DFT results

Compound & Space group & Case & lab value & Method & Remark & Result \\
\hline
WNb3Si3Ge & Pm & - & - & r²SCAN & doubtful: differences from other cells or methods may come from unequal k-meshes, smearings or other settings & total EPC strength λ 0.657; mean free path of electrons at 300 K 4.002 nm \\
Ta2Fe3Ni & R-3m & - & - & EAM (force field) & - & VRH shear modulus G 86.93 GPa; polycrystalline Young's modulus (Hill) 229.3 GPa; elastic tensor component C11 323.6 GPa; elastic tensor component C12 148.0 GPa; elastic tensor component C13 152.6 GPa; elastic tensor component C33 347.2 GPa \\
AgAlTi6 & P-6m2 & - & - & HISS & doubtful: the average over energy may be far from the value at the Fermi level itself, and can even change the other way & DOS within ~0.2 eV of EF 0.984 states/eV per atom \\
CdSeTe3Zn3 & Amm2 & - & - & PBEsol+D3(BJ) & doubtful & mean high-frequency relative permittivity 8.681; static refractive index n(0) averaged over directions 2.946 \\
O7Sb2Te2 & C2/m & - & - & BEEF-vdW & - & calculated smallest direct gap 2.528 eV \\
Ag3PS4 & P-43m & biaxial ε∥ = +0.5%, (111) plane & unstrained Ag3PS4 (Pmn21): volume = 21.32 Å³/atom (diffraction) & PET-MAD-S 1.6 (machine-learned potential) & - & V/N 22.0 A^3/atom \\
AsFO3S & P21/m & - & - & evGW@r²SCAN & - & calculated smallest direct gap 7.471 eV \\
GeSiSn2 & P3m1 & biaxial ε∥ = +1.5%, (11-20) plane & - & LDA & - & DOS within ~0.2 eV of EF 0.257 states/eV per atom; ⟨vF⟩ 4.543 10⁵ m/s \\
CsLaO6Ti2 & C2/m & - & - & DD-RSH-CAM & - & calculated E_gap 6.81 eV \\
HfIr4Ti3Y2 & C222 & -1.6% [100] uniaxial strain & - & PBEsol & - & DOS within ~0.2 eV of EF 0.972 states/eV per atom; elastic strain energy 2.185 meV per atom; uniaxial stress (tension positive) -2.163 GPa \\
CoIrMoW & Pmmm & biaxial ε∥ = -1.2%, (001) plane & - & PBEsol & - & minimum optical phonon frequency ω_min at the Γ point (imaginary modes negative) 127.5 cm^-1 \\
CoCuNiTa & Pmmm & fixed TaRuNiCu cell & - & HSE06 & doubtful & minimum optical phonon frequency ω_min at the Γ point (imaginary modes negative) 78.20 cm^-1 \\